{"formula": "PbSnAsBi", "sg": "R3m", "xc": "GGA-PBE", "volume [Å³ per atom]": 36.4}
{"formula": "CNZr3", "sg": "R-3, #148", "case": "-1.6% [0001] uniaxial strain", "xc": "GGA-PBEsol", "volume [Å³ per atom]": 14.5}
{"formula": "Ba2LaTaO6", "sg": "R-3", "case": "+1% biaxial strain in the (0001) plane", "xc": "SevenNet-l3i5 (machine-learned potential)", "volume [Å³ per atom]": 16.8}
{"formula": "FeO6Pb2Ta", "sg": "P4/mmm, #123", "xc": "GGA-PBEsol", "remark": "not the ground state", "volume [Å³ per atom]": 12.6}
{"formula": "RePtSb", "sg": "F-43m", "xc": "AM05", "volume [Å³ per atom]": 19.3}
{"formula": "WC-type MoP", "case": "-1.6% [0001] uniaxial strain", "xc": "r2SCAN meta-GGA", "volume [Å³ per atom]": 14.4, "measured": "unstrained MoP (P-6m2): volume 14.35 Å³/atom (diffraction)"}
{"formula": "AlCu3In2O6", "sg": "C2/m, #12", "case": "(001) in-plane biaxial strain of +1%", "xc": "GGA-PBEsol", "volume [Å³ per atom]": 12.5}
{"formula": "Cu3S2Se2V", "sg": "Cmm2, #35", "case": "(010) in-plane biaxial strain of -1.2%", "xc": "r2SCAN meta-GGA", "volume [Å³ per atom]": 20.3}
{"formula": "Fe3Ni5PdPt3", "sg": "Pm, #6", "case": "+1.5% [100] uniaxial strain", "xc": "PET-OMat-S (machine-learned potential)", "volume [Å³ per atom]": 12.9}
{"formula": "La2GaAlO6", "sg": "C2/m", "xc": "GGA-PBE", "volume [Å³ per atom]": 11.8}
{"formula": "InAlO3", "sg": "P63/mmc", "xc": "revPBE+D3(BJ)", "volume [Å³ per atom]": 11.0}
{"formula": "ordered Si1.5Ge0.5C", "sg": "P3m1, #156", "case": "8 GPa", "xc": "WC", "volume [Å³ per atom]": 12.6}
{"formula": "Ge2Ru", "sg": "Cmce, #64", "xc": "GGA-PBEsol", "volume [Å³ per atom]": 16.0}
{"formula": "NbTe4W", "sg": "P-6m2, #187", "xc": "rev-vdW-DF2", "volume [Å³ per atom]": 26.0}
{"formula": "C2NbSc", "sg": "R-3m, #166", "xc": "GGA-PBE", "volume [Å³ per atom]": 11.8}
{"formula": "CNTiV", "sg": "P4/mmm, #123", "case": "+1% [001] uniaxial strain", "xc": "GFN1-xTB (tight binding)", "volume [Å³ per atom]": 8.8}
{"formula": "SrZn5", "sg": "P6/mmm, #191", "xc": "WC", "volume [Å³ per atom]": 17.8, "measured": "SrZn5 (Pnma): volume 19.59 Å³/atom (diffraction)"}
{"formula": "Nb2Se3", "sg": "P21/m", "case": "-1.5% biaxial strain in the (001) plane", "xc": "SevenNet-0 (machine-learned potential)", "volume [Å³ per atom]": 20.6, "measured": "unstrained Nb2Se3 (P21/m): volume 20.02 Å³/atom (diffraction)"}
{"formula": "Ca6BiSiN2", "sg": "Fm-3m", "xc": "r²SCAN+SOC", "volume [Å³ per atom]": 22.5}
{"formula": "rutile-type O2Ru", "case": "1.5 GPa", "xc": "GGA-PBE", "volume [Å³ per atom]": 10.6, "measured": "O2Ru (P42/mnm) at ambient pressure: volume 10.46 Å³/atom (diffraction)"}
{"formula": "N3Ta2V", "sg": "P-6, #174", "case": "(0001) in-plane biaxial strain of -2.25%", "xc": "GGA-PBE", "volume [Å³ per atom]": 10.4}
{"formula": "BaO6SrZr2", "sg": "P4/mmm, #123", "case": "6 GPa", "xc": "rigid-ion Morse (force field)", "volume [Å³ per atom]": 14.1}
{"formula": "Ag2In3", "sg": "C2/m, #12", "case": "1 GPa", "xc": "PET-OMat-S (machine-learned potential)", "volume [Å³ per atom]": 21.9}
{"formula": "ordered In0.5Ga0.5P", "sg": "P3m1, #156", "xc": "GFN1-xTB (tight binding)", "volume [Å³ per atom]": 24.1}
{"formula": "Co2P7Si5", "sg": "P21, #4", "xc": "GGA-PBE", "volume [Å³ per atom]": 15.5}
{"formula": "Cu4TiS4", "sg": "I-42m", "xc": "DFT-LDA", "volume [Å³ per atom]": 16.4}
{"formula": "ScGe3B3", "sg": "R3m", "xc": "PET-OMat-S (machine-learned potential)", "volume [Å³ per atom]": 16.9}
{"formula": "AlBP2", "sg": "P-3m1", "xc": "rVV10", "volume [Å³ per atom]": 14.3}
{"formula": "LuTaO4", "sg": "P-4m2", "case": "at 4.5 GPa", "xc": "GGA-PBEsol", "volume [Å³ per atom]": 10.6, "measured": "LuTaO4 (P2/c) at ambient pressure: volume 11.92 Å³/atom (diffraction)"}
{"formula": "AuCuNb2Sc2", "sg": "Cm, #8", "case": "(001) in-plane biaxial strain of +1.5%", "xc": "PET-OMAD-S (machine-learned potential)", "volume [Å³ per atom]": 18.0}
{"formula": "CaO4S", "sg": "Pmn21, #31", "xc": "SevenNet-0 (machine-learned potential)", "volume [Å³ per atom]": 13.7, "measured": "CaO4S (Cmcm): volume 12.76 Å³/atom (diffraction)"}
{"formula": "CHgPd3", "sg": "Pm-3m, #221", "xc": "GGA-PBE", "volume [Å³ per atom]": 14.8}